MACE-MPA-0 (machine-learned potential) run on Co11Ta5 in P4mm, No. 99 finished: ΔEf = -0.12 eV/atom
r²SCAN0 run on Ga2PN in P-4m2, No. 115 finished: theoretical minimum direct energy gap = 2.196 eV
DFT (r2SCAN) run on In2Ge2O7 in Fd-3m, No. 227, (110)-plane biaxial strain: +1%, cell clamped out of plane (remark: doubtful) finished: harmonic average of the effective mass of holes over crystal directions = 1.883 m_0
DFT-PBE run on Tl2Ni2Tb3P4 in P-3m1, No. 164 finished: ΔEf = -0.92 eV/atom
DFT (LDA) run on ordered Ge0.5Si2.5N4 in Pm, No. 6, [010] axis strained uniaxially by +2% finished: theoretical minimum direct energy gap = 3.874 eV
PW91 run on ScGaAlN3 in I4mm (remark: doubtful) finished: electron effective mass m* = 0.26 m_0
DFT-PBEsol run on In8Te4Se3S, two-dimensional crystal finished: lattice parameter a = 8.251 angstrom, mean nearest-neighbour distance = 2.704 angstrom, separation of the outermost nuclei along the surface normal = 5.470 angstrom, shortest In nearest-neighbour distance = 2.572 angstrom, longest In–neighbour distance in the first coordination sphere = 2.803 angstrom
DFT (r2SCAN) run on Rh2S3 in R-3c, No. 167, under 3 GPa pressure finished: lowest zone-centre optic mode frequency (negative when imaginary) = 162.3 1/cm
DFT (LDA) run on Sn4S3Se5 in Cm, -1% biaxial strain in the (100) plane (remark: doubtful) finished: harmonic average of the effective mass of holes over crystal directions = 0.607 m_0
DFT-PBEsol run on stannite Cu2HgGeS4 in I-42m, +0.75% uniaxial strain along [110] finished: atomic volume = 19.6 Å^3/atom [experiment: unstrained Cu2HgGeS4 (I-42m): volume 19.84 Å³/atom (diffraction)]
PBE+D3(BJ) run on AsPSe3 in C2/m, No. 12 (remark: doubtful: the gap is so narrow that the bands may be inverted) finished: harmonic average of the effective mass of holes over crystal directions = 0.147 m_0
DFT (LDA) run on In2Si2O7 in C2/m, No. 12, +1.5% equibiaxial strain in (100) finished: atomic volume = 11.9 Å^3/atom [experiment: unstrained In2Si2O7 (C2/m): volume 11.89 Å³/atom (300 K, diffraction)]
DFT-PBEsol run on anatase TiO2 finished: atomic volume = 11.4 Å^3/atom [experiment: volume 11.36 Å³/atom (diffraction)]
SCAN run on double perovskite Ba2MgWO6 in Fm-3m, -4.5% uniaxial strain along [001] finished: theoretical band gap = 3.14 eV
LAK run on rock-salt TiN finished: density of states within about 0.2 eV of the Fermi energy = 0.425 states/eV per atom, average electron speed at the Fermi level = 7.100 10⁵ m/s
DFT-PBEsol run on ordered Ga0.625Al0.375N in Cm, No. 8, [001] axis strained uniaxially by +0.75% finished: electron effective mass m* = 0.22 m_0